Computed values

Crystal, Symmetry, Case, Theory, Remark, Result, experimental value
CsPbGeO₃F, "P6̄m2, hexagonal", -, DFT-HSE06, -, D_calc 5.282 g/cc; mean nearest-neighbour distance 2.084 Å; unit-cell edge length a 5.989 Å; unit-cell edge length c 4.856 Å; average distance from the Ge site to its 3 nearest neighbors 1.680 Å, -
Ge₃TeSSe₄, "P3m1, trigonal", -, r2SCAN+D3(BJ), -, D_calc 5.516 g/cc; mean nearest-neighbour distance 2.558 Å; unit-cell edge length a 3.587 Å; unit-cell edge length c 18.74 Å; average distance from the Ge site to its 6 nearest neighbors 2.578 Å, -
MoCo2PtSi5, Cm, -, DFT-r2SCAN, -, D_calc 7.194 g/cc; mean nearest-neighbour distance 2.349 Å; unit-cell edge length a 12.95 Å; cell parameter along the b axis 3.857 Å; unit-cell edge length c 5.567 Å; angle between the a and c axes of the conventional cell 114.3 °, -
Cs₄CrSnBr₁₂, "R3̄m, rhombohedral", -, DFT-PBEsol, -, D_calc 4.552 g/cc; mean nearest-neighbour distance 2.805 Å; unit-cell edge length a 7.541 Å; unit-cell edge length c 36.92 Å; average distance from the Sn site to its 6 nearest neighbors 2.622 Å, -
V₂CrRuN₄, "P3m1, trigonal", -, DFT-r2SCAN, -, D_calc 7.409 g/cc; mean nearest-neighbour distance 2.042 Å; unit-cell edge length a 2.754 Å; unit-cell edge length c 10.61 Å; average distance from the V site to its 6 nearest neighbors 2.048 Å, -
KNaNb₂S₆, "Pmm2, orthorhombic", -, DFT-PBEsol, -, D_calc 3.239 g/cc; mean nearest-neighbour distance 2.444 Å; unit-cell edge length a 4.607 Å; cell parameter along the b axis 6.890 Å; unit-cell edge length c 7.111 Å; average distance from the S site to its 2 nearest neighbors 2.470 Å, -
HfZrTa₂N₄, "R3m, rhombohedral", -, DFT-r2SCAN, -, D_calc 12.74 g/cc; mean nearest-neighbour distance 2.219 Å; unit-cell edge length a 3.171 Å; unit-cell edge length c 30.86 Å; average distance from the Ta site to its 6 nearest neighbors 2.207 Å, -
ilmenite-type NiTiO₃, -, -, DFT-PBEsol, -, D_calc 5.240 g/cc; mean nearest-neighbour distance 1.900 Å; unit-cell edge length a 4.999 Å; unit-cell edge length c 13.58 Å; average distance from the Ni site to its 4 nearest neighbors 2.022 Å, "density 5 g/cm³ (hexagonal, 298 K), a = 5.03, c = 13.784 Å (295 K, powder X-ray diffraction)"
YbPd3B2, P6/mmm, -, DFT-r2SCAN, -, D_calc 10.46 g/cc; mean nearest-neighbour distance 2.391 Å; unit-cell edge length a 5.391 Å; unit-cell edge length c 3.240 Å; average distance from the Pd site to its 4 nearest neighbors 2.246 Å, -
Sc₄AuCu₂Zn, "R3̄m, rhombohedral", -, DFT-r2SCAN, -, D_calc 6.568 g/cc; mean nearest-neighbour distance 2.804 Å; unit-cell edge length a 4.663 Å; unit-cell edge length c 22.93 Å; average distance from the Au site to its 8 nearest neighbors 2.863 Å, -
Ba2YNbO6, Fm-3m, +2.4% biaxial strain in the (001) plane, DFT-r2SCAN, -, D_calc 5.849 g/cc; mean nearest-neighbour distance 2.228 Å; distance from yttrium to the closest atom in its first coordination shell 2.205 Å; longest Y bond length in the first coordination shell 2.300 Å; strain along the (001) plane normal -1.143 %, unstrained Ba2YNbO6 (Fm-3m): density 6.11 g/cm³
ZrNiGe4, P4/mmm, -, DFT-PBEsol, -, D_calc 6.993 g/cc; mean nearest-neighbour distance 2.507 Å; unit-cell edge length a 3.793 Å; unit-cell edge length c 7.270 Å; average distance from the Ni site to its 6 nearest neighbors 2.444 Å, -
ScZrNO2, Imma, -, DFT-HSE06, -, D_calc 4.908 g/cc; mean nearest-neighbour distance 2.054 Å; unit-cell edge length a 5.655 Å; cell parameter along the b axis 8.109 Å; unit-cell edge length c 5.377 Å; average distance from the Zr site to its 6 nearest neighbors 2.121 Å, -
In2Ga2B4AsP7, P1, P1 order with 26% unlike pairs, DFT-HSE06, -, D_calc 4.364 g/cc; mean nearest-neighbour distance 2.109 Å; unit-cell edge length a 6.169 Å; cell parameter along the b axis 7.102 Å; unit-cell edge length c 7.369 Å, -
ZrNi₄Sb, "F4̄3m, cubic", +2.4% equibiaxial strain in (001), DFT-PBEsol, -, D_calc 9.099 g/cc; mean nearest-neighbour distance 2.533 Å; distance from antimony to the closest atom in its first coordination shell 2.772 Å; longest Sb bond length in the first coordination shell 2.985 Å; strain along the (001) plane normal -2.982 %, -
BiHfZr₂N₄, "P2/m, monoclinic", -, DFT-PBEsol, -, D_calc 10.08 g/cc; mean nearest-neighbour distance 2.283 Å; unit-cell edge length a 5.684 Å; cell parameter along the b axis 3.259 Å; unit-cell edge length c 5.891 Å; angle between the a and c axes of the conventional cell 109.1 °, -
TaNb2AsO10, Cm, at 8 GPa, DFT-PBEsol, -, D_calc 6.057 g/cc; mean nearest-neighbour distance 1.823 Å; average distance from the As site to its 6 nearest neighbors 1.793 Å, -
BaCr2O4, Imma, -, DFT-r2SCAN, not the ground state, D_calc 5.458 g/cc; mean nearest-neighbour distance 2.098 Å; unit-cell edge length a 6.437 Å; cell parameter along the b axis 6.439 Å; unit-cell edge length c 8.962 Å; average distance from the Cr site to its 6 nearest neighbors 2.053 Å, BaCr2O4 (orthorhombic): density 4.9 g/cm³
Y₆CAs₂S₃, "C2/m, monoclinic", -, DFT-r2SCAN, -, D_calc 5.031 g/cc; mean nearest-neighbour distance 2.684 Å; unit-cell edge length a 17.23 Å; cell parameter along the b axis 3.914 Å; unit-cell edge length c 7.956 Å; angle between the a and c axes of the conventional cell 103.1 °, -
CsPbBr₃, "Amm2, orthorhombic", -, DFT-PBEsol, -, D_calc 4.905 g/cc; mean nearest-neighbour distance 3.107 Å; unit-cell edge length a 5.976 Å; cell parameter along the b axis 11.46 Å; unit-cell edge length c 11.46 Å; d_min(Pb–any atom) 2.963 Å, "CsPbBr3 (orthorhombic, Pnma): density 4.87 g/cm³ (300 K)"
Mn₂V₂Se₃S₃, "Pm, monoclinic", -, DFT-r2SCAN, -, D_calc 4.691 g/cc; mean nearest-neighbour distance 2.428 Å; unit-cell edge length a 6.316 Å; cell parameter along the b axis 3.604 Å; unit-cell edge length c 8.725 Å; angle between the a and c axes of the conventional cell 103.8 °, -
Hf₃Ti₃S₂Se₁₀, "Cm, monoclinic", -, r2SCAN+D3(BJ), -, D_calc 6.114 g/cc; mean nearest-neighbour distance 2.526 Å; unit-cell edge length a 13.69 Å; cell parameter along the b axis 10.89 Å; unit-cell edge length c 6.284 Å; angle between the a and c axes of the conventional cell 117.2 °, -
GaB₅N₃As₃, "Cm, monoclinic", -, DFT-r2SCAN, -, D_calc 4.404 g/cc; mean nearest-neighbour distance 1.730 Å; unit-cell edge length a 12.60 Å; cell parameter along the b axis 2.646 Å; unit-cell edge length c 8.844 Å; angle between the a and c axes of the conventional cell 92.68 °, -
Ti2TaCo, I4/mmm, -, DFT-PBEsol, -, D_calc 9.389 g/cc; mean nearest-neighbour distance 2.638 Å; unit-cell edge length a 4.262 Å; unit-cell edge length c 13.07 Å; average distance from the Co site to its 8 nearest neighbors 2.594 Å, -